Calculated properties

## orthorhombic SnMoO₄F₂ in No. 47, at 6 GPa
PBE results
average DOS within approximately ±0.2 eV of the Fermi level: 0.234 states/eV per atom

## hexagonal ordered Ge₀.₇₅Si₀.₂₅ in No. 187, under uniaxial strain of -1.5% in the [0001] direction
LDA results
cell volume per atom: 21.6 Å^3/atom

## hexagonal Zr₂WC in No. 194
PBEsol results
D_calc: 9.813 g/cm^3
mean nearest-neighbor separation: 2.447 Å
lattice parameter a: 3.137 Å
cell parameter along the c axis: 15.03 Å
average nearest-neighbor distance at the 12-coordinate W site: 3.074 Å

## trigonal ZrTi₂N₃ in No. 164
PBEsol results
remark: without LO-TO splitting
maximum zone-center phonon frequency (no LO-TO splitting): 590 cm^-1

## trigonal Au₃Cu₅Sb₈ in No. 164, under biaxial strain of +2% in the (0001) plane, other dimensions fixed
MACE-MPA-0 (machine-learned potential) results
strain energy: 8.997 meV atom⁻¹
average in-plane stress (tensile positive): 3.174 GPa

## hexagonal GeZrN₂ in No. 187
PBE results
cell volume per atom: 13.1 Å^3/atom

## monoclinic ordered Ge₁.₅SnSi₀.₅N₄ in No. 6
PET-OMat-S (machine-learned potential) results
cell volume per atom: 13.7 Å^3/atom

## hexagonal lanthanum disilicide in No. 191, fixed LaGa₂ cell
PET-OMat-S (machine-learned potential) results
remark: without LO-TO splitting
maximum zone-center phonon frequency (no LO-TO splitting): 270 cm^-1

## cubic gold in No. 225, under biaxial strain of -2.25% in the (001) plane, other dimensions fixed
EAM (force field) results
strain energy: 19.74 meV atom⁻¹
average in-plane stress (tensile positive): -8.782 GPa

## monoclinic Na₄Li₃Mn₅O₁₂ in No. 12
PBE+U results
largest local spin magnetic moment μ_spin: 3.900 μB

## tetragonal FeGa₂Se₄ in No. 121
HSE06 results
total magnetic moment per atom: 0.00 μB/atom

## trigonal WVN₂ in No. 156, [11̄00], [112̄0] shear strain component = +3.6%
r²SCAN results
average DOS within approximately ±0.2 eV of the Fermi level: 0.636 states/eV per atom
strain energy: 3.356 meV atom⁻¹
shearing stress: 2.607 GPa

## orthorhombic Mg₂Co₃Ni₃C₂ in No. 47
PET-OMat-S (machine-learned potential) results
cell volume per atom: 10.9 Å^3/atom

## rhombohedral GePb₄ in No. 166
PBE results
elastic stiffness coefficient c33: 46.87 GPa
elastic stiffness coefficient c44: 10.66 GPa

## monoclinic Y₂ScNbO₇ in No. 8, under biaxial strain of +2.4% in the (010) plane, other dimensions fixed
PBE results
strain energy: 14.17 meV atom⁻¹
average in-plane stress (tensile positive): 5.887 GPa

## rhombohedral ordered Zr₀.₂₅Ti₀.₇₅N in No. 166
LDA results
computed bandgap: 0.00 eV

## monoclinic ordered HfGe₀.₅Si₀.₅O₄ in No. 6
MACE-MPA-0 (machine-learned potential) results
cell volume per atom: 10.7 Å^3/atom

## orthorhombic Pt₁₀In₂CSe in No. 47
PBE results
cell volume per atom: 16.2 Å^3/atom

## orthorhombic ordered In₀.₄Ga₀.₄Al₀.₂Sb in No. 20
PBEsol results
remark: doubtful: it relaxed to a cell whose proportions differ from the given one's by over 8%
cell volume per atom: 31.1 Å^3/atom

## monoclinic RuFeS₄ in No. 10
LDA results
min. optical phonon freq. at Γ (imag. as negative): 185.8 cm^-1

## wurtzite aluminum arsenide
PBE0 results
computed bandgap: 3.12 eV
observed: AlAs (F-43m): band gap = 2.2 eV (298 K)

## cubic ordered K₁.₅Li₀.₅O in No. 224
PBEsol results
cell volume per atom: 19.0 Å^3/atom

## tetragonal ordered Ba₀.₅Sr₀.₅ZrO₃ in No. 123, (001)-plane biaxial strain: +1%
PBEsol results
strain component in the direction normal to (001): -0.460 %

## rutile-type magnesium fluoride
HSE06 results
computed lowest direct bandgap: 9.093 eV
observed: band gap = 12.4 eV (reflectance)